CaSbSe3 (#148) | PET-OMAD-S+D3(BJ) (machine-learned potential) | volume: 26.7 Å³/atom
TaNbW2Si8 (Cmmm), Cmmm order with 50% unlike pairs | PET-OMAD-S (machine-learned potential) | volume: 13.9 Å³/atom
RuCo4Si10 (#139) | PBE | formation energy: -0.43 eV/atom
PtPb (P63/mmc) | r²SCAN | density of states within about 0.2 eV of the Fermi level: 0.461 states/eV per atom | mean Fermi velocity: 8.461 10⁵ m/s
wurtzite MgTe (P63mc), at 3 GPa | r²SCAN0 | calculated smallest direct gap: 4.590 eV [experiment: MgTe (β, wurtzite, P63mc) at ambient pressure: band gap 3.49 eV (direct)]
Sc2Ge2Te5 (#164) | r²SCAN+rVV10 | volume: 28.5 Å³/atom
YSmCuO4 (I4mm) | PBE | formation energy: -2.55 eV/atom
ordered In0.5Al0.5P (#115) | PET-OMat-S+D3(BJ) (machine-learned potential) | volume: 22.7 Å³/atom
bcc Ni, at 10 GPa | WC | density of states within about 0.2 eV of the Fermi level: 1.709 states/eV per atom | mean Fermi velocity: 3.100 10⁵ m/s
K2Zn3P2I2 (#46) | PET-OMAD-S (machine-learned potential) (remark: doubtful) | bulk modulus: 19 GPa
TiNbS4 (#156) | PBE+D3(BJ) | calculated band gap: 0.00 eV
FeSi (#216) | r²SCAN (remark: doubtful) | energy relative to the P213 structure: 1164 meV/atom
zinc-blende ZnSe (F-43m) | HSE06@PBE | calculated band gap: 2.37 eV [experiment: band gap 2.58 eV (298 K)]
RuNiAl2 (#123) | MACE-MPA-0 (machine-learned potential) | bulk modulus: 176 GPa
24R-SiC, +3.6% biaxial strain in the (0001) plane | MACE-MPA-0 (machine-learned potential) | energy relative to the unstrained cell: 46.01 meV/atom | mean in-plane stress, positive in tension: 18.04 GPa
double perovskite Cs2AgAsCl6 | PBE | bulk modulus: 25 GPa
TaSi3C4 (#156) | PET-OMAD-S (machine-learned potential) | lowest optical phonon at the zone centre (negative if imaginary): 54.74 cm⁻¹
Sc2AlGaO6 (R3), +1.2% biaxial strain in the (0001) plane | PBEsol | volume: 10.3 Å³/atom
PbY2ZrO6 (#121) | SevenNet-l3i5 (machine-learned potential) | formation energy: -2.67 eV/atom
Hf3ZrO8 (Amm2), +1.5% biaxial strain in the (001) plane | PET-OMat-S+D3(BJ) (machine-learned potential) | energy relative to the unstrained cell: 8.797 meV/atom | mean in-plane stress, positive in tension: 8.277 GPa
polar orthorhombic ZrO2 | r²SCAN+rVV10 | calculated band gap: 4.38 eV [experiment: ZrO2 (phase not stated): band gap 5.6 eV (nominal reported gap)]
monoclinic HfO2 (#14), at 5 GPa | PBE | volume: 11.5 Å³/atom [experiment: HfO2 (P21/c) at ambient pressure: volume 11.53 Å³/atom (diffraction)]
HgBe3S2Se2 (#25), +2% biaxial strain in the (010) plane, other dimensions held | r²SCAN | electron effective mass: 0.28 m_e
hexagonal La2O3 (P-3m1), +1.5% biaxial strain in the (10-10) plane | PBEsol | lowest optical phonon at the zone centre (negative if imaginary): 101.0 cm⁻¹ | mean electronic relative permittivity: 4.842 | long-wavelength refractive index (mean over directions): 2.200 [experiment: unstrained La2O3 (P-3m1): electronic permittivity 4 (refractive index squared), refractive index 1.89 (at 2000 nm)]
CeNi4Al (#65), on the lattice of CeNi4Si | optB86b-vdW (remark: doubtful) | density of states within about 0.2 eV of the Fermi level: 1.010 states/eV per atom
ordered Ga0.25Al0.75As0.75P0.25 (#160) | LDA | volume: 21.7 Å³/atom
zinc-blende GaAs | SCAN | calculated smallest direct gap: 0.673 eV [experiment: band gap 1.5 eV (0 K)]
Ti3Ta2Ru4Cu (P4mm), +0.8% biaxial strain in the (001) plane | MACE-MPA-0 (machine-learned potential) | volume: 15.1 Å³/atom
GeSb2Se4, sheet, +1% biaxial strain in its plane | rev-vdW-DF2 | calculated band gap: 0.00 eV
GaAlO3 (#31), +0.5% biaxial strain in the (001) plane | PBEsol | lattice constant a: 3.076 Å | lattice constant b: 4.712 Å | lattice constant c: 9.873 Å | density: 3.358 g/cm³ | mean distance to the nearest neighbour: 1.744 Å | shortest distance from Al to its first shell of neighbours: 1.682 Å
CuSn2GeO4 (#8), at 2 GPa | rev-vdW-DF2 | density of states within about 0.2 eV of the Fermi level: 0.402 states/eV per atom | spin polarisation near the Fermi level: -8.80 % | largest spin moment on one atom: 0.288 μB
LiBaNiF6 (#163) | PBE+U | largest spin moment on one atom: 2.330 μB